{"formula": "SrSnO₃ (strontium tin oxide)", "sg": "Imma, orthorhombic", "xc": "r2SCAN+rVV10", "electron effective mass m* [mₑ]": 0.34}
{"formula": "In2O3: In2O3 with 2 F and 1 H added, in charge state −1, structure 46a398", "xc": "Our DFT code (PBEsol)", "energy relative to the initial configuration [eV]": -0.58}
{"formula": "HfNF", "sg": "Pbcm, orthorhombic", "xc": "DFT (r2SCAN)", "shear modulus of elasticity [GPa]": 56.1, "Young modulus [GPa]": 149}
{"formula": "RaUO₄ (radium uranium oxide)", "sg": "R-3m, rhombohedral", "case": "(10-11) surface", "xc": "r2SCAN+rVV10", "remark": "may be polar", "specific surface energy [J m⁻²]": 1.59}
{"formula": "SrMgGe (strontium magnesium germanide)", "sg": "Pnma, orthorhombic", "xc": "DFT (r2SCAN)", "enthalpy of formation [eV atom⁻¹]": -0.63}
{"formula": "B1 AgCl", "xc": "DFT (r2SCAN)", "volume [Å³/atom]": 21.3, "lab value": "volume = 21.33 Å³/atom (diffraction)"}
{"formula": "Ba-Pd-Au compound Ba₂PdAu", "sg": "P2₁/m, monoclinic", "case": "(100) surface", "xc": "DFT (r2SCAN)", "specific surface energy [J m⁻²]": 0.54}
{"formula": "NaLu2Ir", "sg": "Fm-3m", "xc": "DFT-PBE", "volume [Å³/atom]": 21.3}
{"formula": "Ni-Cu-Zn compound NiCu₂Zn", "sg": "P4/mmm, tetragonal", "xc": "DFT (r2SCAN)", "enthalpy of formation [eV atom⁻¹]": -0.12}
{"formula": "CaAl₂ThO₆ (calcium aluminum thorium oxide)", "sg": "P2₁/m, monoclinic", "xc": "DFT (r2SCAN)", "enthalpy of formation [eV atom⁻¹]": -3.56}
{"formula": "KVO₃ (potassium vanadium oxide)", "sg": "Pbcm, orthorhombic", "xc": "DFT (r2SCAN)", "volume [Å³/atom]": 15.7, "lab value": "volume = 15.87 Å³/atom (diffraction)"}
{"formula": "BaCaSi (barium calcium silicide)", "sg": "Pnma, orthorhombic", "case": "(001) surface", "xc": "DFT-PBE", "specific surface energy [J m⁻²]": 0.55}
{"formula": "TiTe₃ (titanium telluride)", "sg": "P2₁/m, monoclinic", "xc": "rev-vdW-DF2", "mass per unit volume [g cm⁻³]": 6.64, "ΔE vs. competing phases [meV atom⁻¹]": 27, "electronic density of states at the Fermi level N(E_F) [per eV per atom]": 0.40}
{"formula": "Co₂Ni₃RuP₃ (cobalt nickel ruthenium phosphide)", "sg": "Amm2, orthorhombic", "xc": "DFT (r2SCAN)", "mass per unit volume [g cm⁻³]": 8.05, "cohesive energy [eV atom⁻¹]": 4.91, "electronic density of states at the Fermi level N(E_F) [per eV per atom]": 0.537}
{"formula": "HAsO₂", "sg": "Cmm2, orthorhombic", "xc": "DD-r2SCANH with spin-orbit coupling", "difference between the lowest direct and fundamental band gaps (E_dir − E_g) in DD-r2SCANH [eV]": 0.04}
{"formula": "B1 LaSb", "xc": "DFT-PBE", "mass per unit volume [g cm⁻³]": 6.16, "ΔE vs. competing phases [meV atom⁻¹]": -217, "cohesive energy [eV atom⁻¹]": 4.74, "electronic density of states at the Fermi level N(E_F) [per eV per atom]": 0.12, "lab value": "cohesive energy = 913 kJ/mol, or 4.73 eV per atom (heats of formation)"}
{"formula": "Sc-Ni-Sn compound Sc₂Ni₂Sn", "sg": "P4/mbm, tetragonal", "xc": "DFT (r2SCAN)", "net magnetic moment μ [Bohr magnetons per atom]": 0.00}
{"formula": "La₂O₂(CN₂)", "sg": "Fmmm, orthorhombic", "xc": "r2SCAN, with faces that a learned potential relaxed and DFT didn't", "E_f (5 nm NP, from slabs relaxed by MLIP, not DFT) [eV atom⁻¹]": -2.160}
{"formula": "CsKMg₂Cl₆ (cesium potassium magnesium chloride)", "sg": "P-6m2, hexagonal", "xc": "r2SCAN+rVV10", "enthalpy of formation [eV atom⁻¹]": -2.30}
{"formula": "PdAu₂TiO₆ (palladium gold titanium oxide)", "sg": "P-1, triclinic", "xc": "rev-vdW-DF2", "mass per unit volume [g cm⁻³]": 8.97, "ΔE vs. competing phases [meV atom⁻¹]": 143}
{"formula": "LiGdCu₂As₂ (lithium gadolinium copper arsenide)", "sg": "P-3m1, trigonal", "xc": "DFT (r2SCAN)", "volume [Å³/atom]": 16.6}
{"formula": "CH3SiH2N(CH3)2 at 300 °C", "xc": "B3LYP-D3(BJ)", "reaction energy ΔE on oxide [eV]": -0.70}
{"formula": "InSe, doped with 10^17.68 cm⁻³ Cd, grown at 650 °C with anion share 0.77", "xc": "VASP (PBEsol with hybrid band edges)", "log₁₀ of the hole density in cm⁻³": 1.023, "log10 of the compensating charge density in e/cm³": 17.93, "log10 concentration at the solubility limit (at./cm³)": 18.45, "dopant supersaturation [eV]": -0.234}
{"formula": "TcO3F", "sg": "P21", "xc": "hybrid DFT (HSE06)", "calculated E_g (direct) [eV]": 3.66}
{"formula": "RbLiZnO2", "sg": "I-4m2", "xc": "DFT (r2SCAN)", "mass per unit volume [g cm⁻³]": 4.51, "ΔE vs. competing phases [meV atom⁻¹]": -23, "cohesive energy [eV atom⁻¹]": 3.58}
{"formula": "Gd-Sc-Ir-Pd compound Gd₃Sc₃IrPd₂", "sg": "P-62m, hexagonal", "xc": "DFT-PBE", "volume [Å³/atom]": 23.1}
{"formula": "NbNi6Al", "sg": "Fm-3m", "xc": "DFT (r2SCAN)", "enthalpy of formation [eV atom⁻¹]": -0.33}
{"formula": "Sm-Pd-Ag compound SmPdAg₂", "sg": "P4/mmm, tetragonal", "xc": "DFT (r2SCAN)", "volume [Å³/atom]": 20.1}
{"formula": "Sc2MgZrAs4", "sg": "I4/mmm", "case": "interstitial H", "xc": "BEEF-vdW", "H binding energy (one added atom) [eV]": -1.17, "partial atomic volume of a single added H atom [Å3]": 2.7, "net spin moment change of the simulation cell after inserting one hydrogen atom [Bohr magnetons]": 0.00}
{"formula": "Li2RhPb", "sg": "F-43m", "case": "(210) surface", "xc": "r2SCAN+rVV10", "specific surface energy [J m⁻²]": 1.16}
{"formula": "KAgThCl6", "sg": "P-6", "xc": "r2SCAN+rVV10", "calculated bandgap energy [eV]": 3.51}
{"formula": "TaVO₅ (tantalum vanadium oxide)", "sg": "P4/nmm, tetragonal", "xc": "DFT-PBEsol", "net magnetic moment μ [Bohr magnetons per atom]": 0.00}